DFT results

DFT-PBE run on SrPbCl4 (space group R-3m), +3% uniaxial strain along [11-20] finished: lattice constant c = 24.05 Å, density = 4.103 g/cm³, mean distance to the nearest neighbour = 3.023 Å, shortest distance from Cl to its first shell of neighbours = 3.019 Å, longest distance from Cl to its first shell of neighbours = 3.101 Å, mean transverse strain = -1.069 %
DFT (LDA) run on Sn3As2 (space group Pn-3m) finished: calculated band gap = 0.00 eV
PET-MAD-S 1.6 (machine-learned potential) run on TiGeO4 (space group Pmmm), uniaxially strained by -2% along [100] finished: volume = 9.8 Å³ per atom
SevenNet-0 (machine-learned potential) run on 2H delafossite AuAlO2 finished: volume = 11.5 Å³ per atom
SevenNet-l3i5 (machine-learned potential) run on periclase (MgO) finished: bulk modulus = 134 GPa [experiment: bulk modulus 162.2 GPa (298 K, isothermal)]
DFT-PBE run on wurtzite GaSb (space group P63mc) finished: volume = 30.0 Å³ per atom
PET-OMat-S (machine-learned potential) run on CsV2P2 (space group I4/mmm) (remark: without LO-TO splitting) finished: highest zone-center phonon frequency = 378 cm⁻¹
DFT-PBE run on cubic Pb2ScNbO6 (space group Fm-3m) finished: mean electron effective mass = 0.27 electron masses
DFT (LDA) run on ordered SrZr0.5Ti0.5O3 (space group P4/mmm), under 5 GPa pressure finished: calculated smallest direct gap = 2.491 eV
DFT-r2SCAN run on Na6SiWO8 (space group P2), ε_biax = +1% in the (100) plane finished: calculated band gap = 3.43 eV
DFT-r2SCAN run on LuYIn4Ga2 (space group Pmm2), ε_biax = +3% in the (001) plane finished: density of states within about 0.2 eV of the Fermi level = 0.403 states/eV per atom
r2SCAN+D3(BJ) run on CuMg (space group Pm-3m), shear strain of +1.5% between the [001] and [110] directions finished: density of states within about 0.2 eV of the Fermi level = 0.273 states/eV per atom, mean Fermi velocity = 12.09 10⁵ m/s, energy relative to the unstrained cell = 0.710 meV/atom, shear stress = 0.981 GPa
DFT-PBEsol run on MgCr2O4 (space group I41/amd) finished: volume = 10.2 Å³ per atom [experiment: volume 10.31 Å³/atom (diffraction)]
optB86b-vdW run on Hf5S3Se7 (space group Cm) finished: calculated smallest direct gap = 0.545 eV
DFT (LDA) run on ordered Ge1.5Si1.5N4 (space group R3) finished: formation energy = -0.79 eV per atom
DFT-PBEsol run on PdBi2 (space group P31m) finished: density of states within about 0.2 eV of the Fermi level = 0.425 states/eV per atom
DFT-PBE run on Ga3N2Sb (space group P3m1) (remark: doubtful: it includes the strain energy of another functional's geometry) finished: formation energy = -0.09 eV per atom
DFT-r2SCAN run on ZrSnS4, isolated sheet finished: ionization potential = 6.94 eV
rev-vdW-DF2 run on PdSeS (space group Pca21), ε_biax = +2% in the (001) plane finished: longest distance from Se to its first shell of neighbours = 2.506 Å, strain normal to the (001) plane = -5.145 %
PET-MAD-S 1.6 (machine-learned potential) run on Al7CCl12 (space group R-3) finished: volume = 21.3 Å³ per atom
DFT-PBE run on ThCr2Si2-type LaCo2P2 (space group I4/mmm), ε_biax = +3% in the (110) plane finished: density of states within about 0.2 eV of the Fermi level = 0.791 states/eV per atom
SCAN run on ZrMo3N4 (space group P2/m) finished: density of states within about 0.2 eV of the Fermi level = 0.437 states/eV per atom
DFT-PBEsol run on CdMg4O5 (space group I-4m2), -2.4% biaxial strain in the (001) plane, other dimensions held finished: calculated smallest direct gap = 1.894 eV
DFT-PBE run on Li3PSeS3 (space group Ama2) finished: formation energy = -0.89 eV per atom
DFT-r2SCAN run on NaRuO2 (space group R-3m), -4.5% uniaxial strain along [0001] finished: net magnetic moment = 0.25 μB per atom
DFT-PBEsol run on TaWC2 (space group P4/mmm), ε_biax = -1.5% in the (001) plane finished: lowest optical phonon at the zone centre (negative if imaginary) = 113.0 cm⁻¹
PET-OMAD-S+D3(BJ) (machine-learned potential) run on wurtzite GaN (space group P63mc), +0.8% biaxial strain in the (10-10) plane finished: lowest optical phonon at the zone centre (negative if imaginary) = 130.9 cm⁻¹
DFT-PBEsol run on PrAu2Al2 (space group P4/nmm), +0.75% biaxial strain in the (110) plane (remark: doubtful: the run may have ended in a false, metastable or unconverged electronic or spin state) finished: net magnetic moment = 0.47 μB per atom
DFT-r2SCAN run on CoNi4Si10 (space group R-3m), -0.75% uniaxial strain along [0001] finished: mean transverse strain = 0.159 %
DFT-r2SCAN run on MgAgZn2 (space group Fm-3m), under 12 GPa pressure finished: density of states within about 0.2 eV of the Fermi level = 0.184 states/eV per atom, mean Fermi velocity = 14.03 10⁵ m/s
GW (G0W0@PBEsol) run on LaScO3 (space group P3m1) finished: calculated band gap = 5.42 eV [experiment: LaScO3 (Pnma): band gap 6.0 eV (onset of optical conductivity)]
DFT-r2SCAN run on CsCl-type CoGa finished: volume = 11.5 Å³ per atom [experiment: volume 11.98 Å³/atom (diffraction)]